Computed values

With PBEsol, we obtain for FeInNV2 (space group P4/mmm, tetragonal) (in the FeCo2InN lattice) a C13 of 198.1 GPa, a C33 of 467.4 GPa, a C44 of 144.5 GPa, a largest single-site spin moment (m_max) of 1.366 μ_B, a ν (Hill average) of 0.318 and a longitudinal sound speed in the polycrystalline material of 7.535 km s⁻¹.
Calculations on HfV (space group Pm-3m) (spins parallel) with WC yield a DOS within ~0.4 eV of EF of 1.815 states/eV per atom, a spin polarization ratio near the Fermi energy of -6.49 % and a largest single-site spin moment (m_max) of 1.062 μ_B.
Calculations on F6PbRbRh (space group F-43m, cubic) (in the RbBaRhF6 lattice) with HSE06 yield a calculated direct band gap of 3.849 eV.
With SevenNet-l3i5 (machine-learned potential), we obtain for Au2Sc3Zn (space group P4/mmm, tetragonal) (remark: without LO-TO splitting) a highest Γ-point phonon frequency of 214 cm⁻¹.
Calculations on InSbS2 (space group P4/mmm) with PBEsol (remark: without LO-TO splitting) yield a highest Γ-point phonon frequency of 209 cm⁻¹.
Calculations on AuCu4Ag2In2 (space group C2/m) with PET-OMat-S (machine-learned potential) yield a ΔHf of 0.0 eV per atom.
With PBEsol, we obtain for Cs4KCuO2Te (space group P4/mmm) an atomic volume of 35 Å³ per atom.
With HSE06, we obtain for MgS4Ta2 (space group Imm2, orthorhombic) a ΔHf of -1.3 eV per atom.
Calculations on CoCuIn (space group I4mm, tetragonal) (P = 12 GPa) with optB88-vdW yield a DOS within ~0.2 eV of EF of 0.603 states/eV per atom and a Fermi-surface average of vF of 3.285 10⁵ m/s.
With r2SCAN, we obtain for Au2ZnSiS4 (space group Pc) an electron effective mass of 0.73 m₀.
Calculations on V3Au (space group Pm-3m) with PBEsol yield an atomic volume of 14 Å³ per atom. Experiment gives it a volume of 15.57 Å³/atom (diffraction).
With rev-vdW-DF2, we obtain for C2H6Cl5SeTa (space group Cmc2_1, orthorhombic) (P = 2 GPa) (remark: doubtful) an electron effective mass of 3.57 m₀.
Calculations on CrMo3 (space group Fm-3m, cubic) (P = 5 GPa) with r2SCAN yield an atomic volume of 14 Å³ per atom.
Calculations on Ag2LiRbSe2 (space group C2/m, monoclinic) with WC (remark: doubtful: it relaxed to a cell whose proportions differ from the given one's by over 8%) yield an atomic volume of 29 Å³ per atom.
With LAK, we obtain for Pb4Se4SnTe (space group R3m, rhombohedral) a calculated E_gap of 0.7 eV. As measured, Pb4Se4SnTe (alloy, Fm-3m) has a band gap of 0.14 eV (300 K, handbook value).
With B3LYP, we obtain for InAl2GaAs2P2 (space group Cm) a calculated E_gap of 2.0 eV.
Calculations on BaClSbSr (space group R3m, rhombohedral) with DSH yield a calculated E_gap of 2.1 eV.
With r2SCAN, we obtain for double perovskite La2LiO6Ru (under biaxial strain of +1.2% in the (001) plane) a largest single-site spin moment (m_max) of 2.019 μ_B, a median optical transition energy of 6.623 eV, an elastic strain energy of 1.726 meV per atom and an average in-plane stress (tensile positive) of 2.145 GPa. In experiments on unstrained La2LiO6Ru (P21/c), the ordered moment is 2.2 μB (powder, for Ru, neutron diffraction).
Calculations on C6H9AlF3NO (space group P2_1/c, monoclinic) with SevenNet-l3i5+D3(BJ) (machine-learned potential) yield an atomic volume of 10 Å³ per atom.
Calculations on Mg2S2Se3Zn3 (space group Imm2, orthorhombic) with PBEsol yield a θD^el of 281.3 K.
With r²SCAN+rVV10, we obtain for C6H14O5 (space group C2, monoclinic) (P = 6 GPa) a calculated E_gap of 6.6 eV.
With LAK, we obtain for Ag3NO3Se (space group R3c, rhombohedral) (+0.5% axial strain in the [1-100] direction) a calculated direct band gap of 1.148 eV.
With SevenNet-0+D3(BJ) (machine-learned potential), we obtain for N3NbSr2 (space group C2/c, monoclinic) (under biaxial strain of -1% in the (001) plane) an atomic volume of 17 Å³ per atom.
With r2SCAN, we obtain for Al2NO (space group R-3m, rhombohedral) a DOS within ~0.2 eV of EF of 0.229 states/eV per atom and a Fermi-surface average of vF of 6.443 10⁵ m/s.